DFT results

- TiIrF5 (I-4): r2SCAN+U (remark: the magnetic order is undecided) net magnetization 0.1 Bohr magnetons per atom
- BaAcTiS<sub>4</sub> (P4/nmm, no. 129): HSE06 hybrid DFT net magnetization 0.0 Bohr magnetons per atom
- GaV<sub>2</sub>O<sub>4</sub> (I4<sub>1</sub>md, no. 109): r2SCAN+U bulk modulus 207 GPa
- MgWN<sub>2</sub> (R3m, no. 160): AFQMC on the volume (with the RPA's size correction) V<sub>0</sub> (AFQMC) 9.78 Å³/atom, relative change in cell volume on going from DFT to auxiliary-field QMC 0.0 %, B<sub>AFQMC</sub> 253 GPa
- Fe<sub>3</sub>Sn (Pm-3m, no. 221): r2SCAN meta-GGA formation energy from the elements 0.1 eV atom⁻¹
- Cr2S3 (R-3c): r2SCAN+rVV10 density 3.93 g cm⁻³, crystal binding energy relative to isolated atoms 4.40 eV atom⁻¹; vs expt.: Cr2S3 (phase not stated): cohesive energy 4.05 eV per atom (heats of formation); Cr2S3 (rhombohedral, R-3): density 3.92 g/cm³ (theoretical density)
- T1-pentamolybdenum trisilicide: r2SCAN meta-GGA bulk modulus 256 GPa; vs expt.: bulk modulus 242 GPa (single crystal, average of single-crystal elastic constants)
- GeMo<sub>2</sub>N<sub>4</sub> (Aea2, no. 41): r2SCAN meta-GGA formation energy from the elements -0.4 eV atom⁻¹
- Sr2ZnGeS5 (Pbca): r2SCAN meta-GGA theoretical minimum vertical gap between the valence and conduction bands 2.72 eV
- Y<sub>6</sub>Co<sub>3</sub>Ni (Pmn2<sub>1</sub>, no. 31): r2SCAN meta-GGA formation energy from the elements -0.1 eV atom⁻¹
- Mn<sub>4</sub>Co<sub>4</sub>C (I4/mmm, no. 139): r2SCAN meta-GGA maximum magnetic moment on an individual atom 3.62 Bohr magnetons, saturation magnetization 2.07 T, magnitude of the spin polarization at the Fermi level 62 %, energy change from FM to the most stable non-FM ordering 183.9 meV per magnetic atom
- HgBeS<sub>2</sub> (I-42d, no. 122): HSE06 hybrid DFT formation energy from the elements -0.7 eV atom⁻¹
- manganese(II) oxide (P4<sub>2</sub>/mnm, no. 136): r2SCAN+U spin polarisation of the current along its most favourable direction 0.00 %, maximum altermagnetic spin splitting 0.00 eV, mean altermagnetic band splitting 0.000 eV, energy of the lowest non-altermagnetic order relative to the lowest altermagnetic order -3.7 meV per magnetic atom
- Sb<sub>4</sub>Te<sub>2</sub>S (R-3m, no. 166): vdW-DF3-opt2 volume per atom 30 Å³/atom
- scandium aluminum selenide ScAlSe3 (Cmc21, no. 36): r2SCAN+rVV10 formation energy from the elements -1.5 eV atom⁻¹
- LaInSe<sub>3</sub> (C2/m, no. 12): r2SCAN+rVV10 density 5.60 g cm⁻³, crystal binding energy relative to isolated atoms 4.43 eV atom⁻¹; vs expt.: LaInSe3 (hexagonal): density 5.78 g/cm³ (directly measured density, not X-ray)
- Ti2TaN2 (C2/m): r2SCAN meta-GGA density 8.83 g cm⁻³, energy relative to the most stable decomposition products 7 meV/atom, N(E<sub>F</sub>) 0.43 per eV per atom
- MgBeS<sub>2</sub> (Pnma, no. 62): r2SCAN+rVV10 density 2.38 g cm⁻³, energy relative to the most stable decomposition products 128 meV/atom, crystal binding energy relative to isolated atoms 4.30 eV atom⁻¹
- K<sub>2</sub>Pt<sub>3</sub>TiCl<sub>12</sub> (P-1, no. 2), (01-2) slab: r2SCAN meta-GGA γ<sub>surf</sub> 0.1 J/m2
- Mg<sub>2</sub>BCO<sub>5</sub>NH<sub>2</sub> (C2, no. 5): a learned potential, on a structure that the potential relaxed and DFT didn't volume of the MLFF-optimized structure without DFT optimization 13.06 Å³/atom, formation energy from a machine-learning potential on its own relaxed structure without DFT relaxation -1.991 eV atom⁻¹, ML-potential decomposition energy (negative if stable, structure relaxed by the potential and not by DFT) 72 meV/atom
- CaYTiNbO<sub>6</sub> (Cc, no. 9), double counting: following, bands: pbesol, kelvin: 600: PBEsol+DMFT at 600 K, paramagnetic gap in the paramagnetic DMFT spectral function 0.0 eV, correlation-induced mass enhancement calculated with DMFT 2.21, Sommerfeld constant per formula unit calculated within DMFT 38.1 mJ/(mol K²), maximum persistent local magnetic moment along one axis in the paramagnetic state (DMFT) 0.76 Bohr magnetons, largest single-axis instantaneous local moment from dynamical mean-field theory 1.60 Bohr magnetons
- FeO(O2) (Imma): HSE06 hybrid DFT density 4.22 g cm⁻³, energy relative to the most stable decomposition products 513 meV/atom
- SrZnSn<sub>2</sub> (P2<sub>1</sub>/m, no. 11): r2SCAN meta-GGA density 5.93 g cm⁻³, crystal binding energy relative to isolated atoms 2.91 eV atom⁻¹, N(E<sub>F</sub>) 0.228 per eV per atom
- Ti<sub>11</sub>Co<sub>2</sub>NiC<sub>11</sub> (P4/mmm, no. 123), double counting: fixed, bands: pbesol, kelvin: 600: PBEsol+DMFT at 600 K with a fixed double counting, paramagnetic gap in the paramagnetic DMFT spectral function 0.0 eV, correlation-induced mass enhancement calculated with DMFT 2.56, Sommerfeld constant per formula unit calculated within DMFT 104.0 mJ/(mol K²), maximum persistent local magnetic moment along one axis in the paramagnetic state (DMFT) 1.04 Bohr magnetons, largest single-axis instantaneous local moment from dynamical mean-field theory 1.63 Bohr magnetons